DFT results

Rb2AgAs in Cmcm / r2SCAN+rVV10 / volume 32.0 A^3/atom
SrTaF7 in Cmcm / HSE06 / computed minimum vertical gap between the valence and conduction bands 7.25 eV
VIrAs in Pnma / r2SCAN / D_calc 11.79 g/cc / energy above the lowest-energy combination of other phases 139 meV atom⁻¹ / E_coh per atom 5.35 eV atom⁻¹
CuReO4 in I-4 / PBE / total magnetic moment per atom 0.00 μB/atom
otavite (CdCO3) / PBE / computed minimum vertical gap between the valence and conduction bands 3.61 eV
BeP2O4F4 in I4122 / r2SCAN+rVV10 / total magnetic moment per atom 0.00 μB/atom
Mn2Fe2Co3Ni in P4/mmm / PBE / D_calc 7.98 g/cc / energy above the lowest-energy combination of other phases 28 meV atom⁻¹ / E_coh per atom 4.73 eV atom⁻¹ / electronic DOS g(EF) 0.36 per eV per atom
Li7Pb2 in P-3m1 / PBE / volume 18.7 A^3/atom; vs measured: volume 18.66 Å³/atom (diffraction)
half-Heusler YPdBi / PBE / D_calc 8.81 g/cc / E_coh per atom 4.43 eV atom⁻¹ / electronic DOS g(EF) 0.01 per eV per atom
As2S3 in P4132 / r2SCAN / formation enthalpy -0.13 eV atom⁻¹; vs measured: As2S3 (phase not stated): formation enthalpy -20 kcal/mol (298 K)
W4P in P-4m2 / r2SCAN / incompressibility 295 GPa
Mn2B in I4/mcm / PBE / max. atomic moment 0.82 Bohr magnetons / Js 0.00 T / magnitude of the spin polarization at the Fermi level 0.0 % / ferromagnetic stabilization energy relative to the lowest competing magnetic order -10 meV per magnetic atom
CuAs2O6 in P-31m / PBEsol / max. atomic moment 0.67 Bohr magnetons / Js 0.13 T / magnitude of the spin polarization at the Fermi level 100 % / ferromagnetic stabilization energy relative to the lowest competing magnetic order 17 meV per magnetic atom
ScBeGe in P63/mmc / r2SCAN / incompressibility 101 GPa
Li3(CN2)(N3) in R3m / r2SCAN / volume 11.8 A^3/atom
NiS4 in P2/m / r2SCAN+rVV10 / volume 17.4 A^3/atom
MnNiAs in P4/nmm / r2SCAN / max. atomic moment 3.79 Bohr magnetons / Js 0.00 T / magnitude of the spin polarization at the Fermi level 0.0 % / ferromagnetic stabilization energy relative to the lowest competing magnetic order -51 meV per magnetic atom
PCl6 in I4/m / r2SCAN+D4 / D_calc 1.62 g/cc / energy above the lowest-energy combination of other phases 116 meV atom⁻¹
LuHfSbO6 in P-31c / r2SCANh / computed minimum vertical gap between the valence and conduction bands 5.22 eV / computed band-gap energy (incl. SOC) 5.21 eV / D_calc 8.25 g/cc / energy above the lowest-energy combination of other phases 82 meV atom⁻¹
CsK(ClO4)2 in Pm / HSE06 / computed minimum vertical gap between the valence and conduction bands 7.61 eV / D_calc 2.81 g/cc / energy above the lowest-energy combination of other phases 71 meV atom⁻¹
YCu3S3 in R-3 / r2SCAN / G 38 GPa / elastic modulus 100 GPa
Cu3AsS4 in I-42m / r2SCAN / volume 18.1 A^3/atom; vs measured: Cu3AsS4 (Pmn21): volume 18.37 Å³/atom (diffraction)
Cs2HfF6 in C2/c / r2SCAN / total magnetic moment per atom 0.00 μB/atom
ScNb5Mn6Ga in R3m / r2SCAN / total magnetic moment per atom 0.01 μB/atom
TlAlTe2 in I-4m2 / HSE06 / computed band gap 0.90 eV
Ba3BiN in Pm-3m / PBE / total magnetic moment per atom 0.00 μB/atom
NdMnRh3B in P6/mmm / r2SCAN / D_calc 9.27 g/cc / energy above the lowest-energy combination of other phases -12 meV atom⁻¹ / electronic DOS g(EF) 0.42 per eV per atom
cubic Laves phase NbBe2 / PBE / formation enthalpy -0.19 eV atom⁻¹; vs measured: formation enthalpy -61.09 kJ/mol (298.15 K)
Ba2Co2O5 in I4/mmm / r2SCAN+U / formation enthalpy -1.93 eV atom⁻¹
MnCo2PtN in P4/mmm / r2SCAN / D_calc 11.17 g/cc / energy above the lowest-energy combination of other phases 40 meV atom⁻¹ / E_coh per atom 4.91 eV atom⁻¹ / electronic DOS g(EF) 0.52 per eV per atom
LiVSi2O6 in C2/c, element: Li / r2SCAN+U / energy above hull after full Li removal 61 meV atom⁻¹
Zr2Nb5Rh6 in R-3m / r2SCAN / total magnetic moment per atom 0.00 μB/atom